First-principles data

CeCmV2O8 (No. 119) by r²SCAN+U -> effective density of states for holes at T = 300 K 1.6e+21 cm⁻³, ΔE to next VB (same spin) 2.34 eV
CaMg14MnO16 (Pmmm) by r²SCAN+U -> first-neighbor distance r(Mg–O) 2.01 Å, first-neighbor distance r(Mn–O) 2.07 Å, first-neighbor distance r(Ca–O) 2.14 Å
Hf2MoGa (No. 123) by DFT-r2SCAN -> reflectivity at 450 nm 50 %, reflectivity at 550 nm 52 %, reflectivity at 633 nm 53 %, reflectivity at 650 nm 53 %
SrCd3Ti4O12 (No. 204) by DFT-r2SCAN -> effective mass of electrons 0.95 m_0
Zr8Bi (No. 139) by DFT-r2SCAN -> perceptual lightness L* 80, CIELAB a* 0.00, CIELAB b* (+ yellow, − blue) 4, C* 4
Ti4VN (No. 36) by DFT-r2SCAN -> enthalpy of formation -0.7 eV atom⁻¹
MgPt7 (No. 225) by DFT-r2SCAN -> enthalpy of formation -0.3 eV atom⁻¹; vs expt.: formation enthalpy -211.2 kJ/mol, or -0.2736 eV/atom (powder, 298 K, solution calorimetry in liquid tin)
ScMg5Au6 (Immm) by DFT-r2SCAN (remark: metallic, and in good metals electrons carry most of the heat) -> Pugh's ratio B/G 2.69, longitudinal elastic wave velocity (vl) 3.68 km/s, transverse elastic wave velocity vt 1.83 km/s, mean sound velocity vm 2.06 km/s, Debye temp. 234 K, minimum lattice contribution to the thermal conductivity 0.60 W m⁻¹ K⁻¹
Ni4GaP (Pmc21) by DFT-r2SCAN -> perceptual lightness L* 78, CIELAB a* -1, CIELAB b* (+ yellow, − blue) 1, C* 2
CsPbScCl6 (No. 149) by r²SCAN + SOC -> spin splitting of the valence band 29 meV, spin-splitting energy ΔE (CB) 120 meV
Y2ScAl (No. 44) by DFT-r2SCAN (remark: metallic, and in good metals electrons carry most of the heat) -> Pugh's ratio B/G 1.43, longitudinal elastic wave velocity (vl) 5.18 km/s, transverse elastic wave velocity vt 3.12 km/s, mean sound velocity vm 3.45 km/s, Debye temp. 345 K, minimum lattice contribution to the thermal conductivity 0.72 W m⁻¹ K⁻¹
K2Mn3Se4 (Ibam) by r²SCAN+rVV10 -> computed smallest direct gap 2.20 eV